Simulation summary

Task: estimate the HSE result for a two-dimensional crystal of tungsten diselenide.
Answer: calculated VBM–CBM gap 2.19 eV

Q: What does SevenNet-0 (machine-learned potential) give for YScTa2O8 (yttrium scandium tantalum oxide) [P2] (+1% biaxial strain parallel to (001))?
A: The strain energy is 1.848 meV per atom and the direction-averaged in-plane stress σ_ip (positive for tension) is 2.328 GPa.

Task: estimate the MACE-MPA-0 (machine-learned potential) result for BiSbTe3 [Cm] (remark: doubtful: it includes the strain energy of another functional's geometry).
Answer: E_form -0.13 eV per atom

Task: estimate the PET-MAD-S 1.6 (machine-learned potential) result for Zr2NiZnGe2 [Immm] (-1.6% biaxial strain in the (010) plane).
Answer: strain energy 6.771 meV per atom and direction-averaged in-plane stress σ_ip (positive for tension) -4.161 GPa

Q: What does GGA-PBE give for Ta2ZnSi [Pmmm]?
A: The density of electronic states g(E) within roughly 0.2 eV on either side of the Fermi level is 0.457 states/eV per atom.

Task: estimate the GGA-PBE result for TiO2-II [Pbcn].
Answer: static ε_r 81.8
When TiO2 (rutile, P42/mnm) is measured, the static permittivity is 96.

Q: What does PET-OMat-S (machine-learned potential) give for Rh2Co3Cu3Al8 [Pmm2] (+3.38% shear strain between [100] and [010])?
A: The strain energy is 4.857 meV per atom and the shear stress component is 3.606 GPa.

Q: What does GGA-PBEsol give for Li2FeO3 (lithium iron oxide) [Cmc2_1] (-1% biaxial strain parallel to (100))?
A: The cell volume per atom is 10.4 Å³ per atom.

Q: What does GGA-PBEsol give for cubic CuRh2O4?
A: The unit-cell edge length a is 8.479 Å, the ρ_calc is 7.264 g cm⁻³, the average nearest-neighbor distance ⟨d_NN⟩ is 2.006 Å, the shortest Rh nearest-neighbour distance is 2.031 Å and the longest Rh–neighbour distance in the first coordination sphere is 2.031 Å.

Q: What does vdW-DF-cx give for the Lu-Cu-Tl compound LuCu2Tl [Fm-3m]?
A: The density of electronic states g(E) within roughly 0.2 eV on either side of the Fermi level is 0.306 states/eV per atom, the Fermi velocity averaged over the Fermi surface is 7.985 10⁵ m/s, the G_VRH is 45.15 GPa, the E_VRH is 118.8 GPa, the C11 is 139.0 GPa and the C12 is 91.40 GPa.

Task: estimate the DFT-LDA result for KMnCO3F [P-6m2] (remark: not the ground state).
Answer: E_form -1.89 eV per atom

Task: estimate the DFT-LDA result for zirconium titanate [Pmmn].
Answer: calculated VBM–CBM gap 2.20 eV
Experiment gives ZrTiO4 (alloy, Pbcn) a band gap of 3.65 eV (diffuse reflectance at room temperature).

Task: estimate the MACE-MPA-0 (machine-learned potential) result for B2NP [R3m].
Answer: K_0 218 GPa

Task: estimate the GGA-PBE result for As1 I1 Ni1 Pt1 [P3m1].
Answer: unit-cell edge length a 3.821 Å, cell length c 6.356 Å, ρ_calc 9.415 g cm⁻³, average nearest-neighbor distance ⟨d_NN⟩ 2.578 Å, shortest I nearest-neighbour distance 2.717 Å and longest I–neighbour distance in the first coordination sphere 2.717 Å

Q: What does DFT-LDA give for LuNi2B2C [I4/mmm] (+1.5% uniaxial strain along [110])?
A: The density of electronic states g(E) within roughly 0.2 eV on either side of the Fermi level is 0.482 states/eV per atom.

Q: What does HSE06@PBE give for PbSbS2Br [C2/m]?
A: The calculated VBM–CBM gap is 1.87 eV.